{"compound": "In3P2Sb", "space_group": "I-4m2, No. 119", "system": "at 3 GPa", "method": "r²SCAN+rVV10", "V/N [Å^3/atom]": 27}
{"compound": "Ni2GeO4", "space_group": "Fd-3m, No. 227", "method": "SevenNet-l3i5 (machine-learned potential)", "V/N [Å^3/atom]": 10}
{"compound": "SrLaSbS", "space_group": "R3m", "method": "SevenNet-0 (machine-learned potential)", "V/N [Å^3/atom]": 32}
{"compound": "Ga6NP4As", "space_group": "R3, No. 146", "method": "DFT (LDA)", "V/N [Å^3/atom]": 18}
{"compound": "InAgCu", "space_group": "Cc, No. 9", "method": "WC", "V/N [Å^3/atom]": 17}
{"compound": "AlZr2N3", "space_group": "Immm, No. 71", "method": "r²SCAN-L", "V/N [Å^3/atom]": 11}
{"compound": "Zr5NbN6", "space_group": "P-6m2", "method": "r²SCAN+SOC", "V/N [Å^3/atom]": 12}
{"compound": "CdIn2SiO6", "space_group": "R3", "system": "+1.5% biaxial strain in the (0001) plane", "method": "DFT-r2SCAN", "V/N [Å^3/atom]": 12}
{"compound": "AlMo2C", "space_group": "R-3m, No. 166", "method": "SOGGA11", "V/N [Å^3/atom]": 14}
{"compound": "Zn3Ba2", "space_group": "C2/m, No. 12", "method": "DFT-PBEsol", "V/N [Å^3/atom]": 28}
{"compound": "PtLaSb", "space_group": "P63mc, No. 186", "method": "rSCAN", "V/N [Å^3/atom]": 25}
{"compound": "ordered Mg0.5Cd0.25Zn0.25O", "space_group": "P-4m2, No. 115", "system": "ε_biax = +1% in the (001) plane", "method": "MACE-MPA-0 (machine-learned potential)", "V/N [Å^3/atom]": 13}
{"compound": "TaHf2Se4Te2", "space_group": "P3m1, No. 156", "system": "uniaxial strain ε = +1% along [1-100]", "method": "rVV10", "V/N [Å^3/atom]": 27}
{"compound": "V3Pd2", "space_group": "I4/mmm", "method": "revTPSS", "V/N [Å^3/atom]": 14}
{"compound": "ordered Hg0.75Zn0.25S0.5Te0.5", "space_group": "Pmm2, No. 25", "method": "DFT-r2SCAN", "remark": "doubtful", "V/N [Å^3/atom]": 29}
{"compound": "monoclinic BaCO3", "space_group": "P21/m", "experiment": "BaCO3 (Pnma): volume = 15.19 Å³/atom (diffraction)", "method": "PET-OMat-S+D3(BJ) (machine-learned potential)", "V/N [Å^3/atom]": 16}